MgCdZn2S4 (space group Cm) by GW (G0W0 from PBEsol) -> calculated energy band gap 2.7 eV
Ir1 Sb2(010) surface (space group P2_1/c, No. 14), 6.6 Å film by HSE12 -> calculated energy band gap 0.6 eV; vs experimental value: bulk Ir1 Sb2 (P21/c): band gap = 0.98 eV (polycrystal, from high-temperature transport measurements)
Co3 Ga2 Ge2(100) surface (space group Immm, No. 71), 7.8 Å film by DFT-HSE06 -> calculated energy band gap 0.0 eV
Os3 Ru1 Ta4 (space group C2, No. 5) by DFT-r2SCAN -> calculated energy band gap 0.0 eV
B2 Ge1 Nb4 Sn1(11-20) surface (space group P-6m2, No. 187), 4.9 Å film by DFT-PBEsol -> calculated energy band gap 0.0 eV
As4 Ir4 Se1 Te3 (space group R3, No. 146) by vdW-DF2 -> calculated energy band gap 0.5 eV
Al1 Bi1 S2(11-20) surface (space group R-3m, No. 166), 5.2 Å film by DFT-HSE06 -> calculated energy band gap 0.1 eV
Al2 Cu1 Ru3(10-10) surface (space group P-3m1, No. 164), 7.3 Å film by BEEF-vdW -> calculated energy band gap 0.0 eV
CuZnAs (space group P-3m1), (0001) surface, 7.2 Å film by DFT-HSE06 -> calculated energy band gap 0.0 eV
Cu3 Sr1, (11-20) slab, about 10 Å thick by DFT-HSE06 -> calculated energy band gap 0.0 eV
Hf2 Ir1 O8 Ti1, (010) slab, about 10 Å thick ({110} on the underlying tetragonal axes), with S for the outermost O by DFT (LDA) -> calculated energy band gap 0.0 eV
Ag3 Pt1(010) surface (space group C2/m, No. 12), 5.7 Å film by DFT-HSE06 -> calculated energy band gap 0.0 eV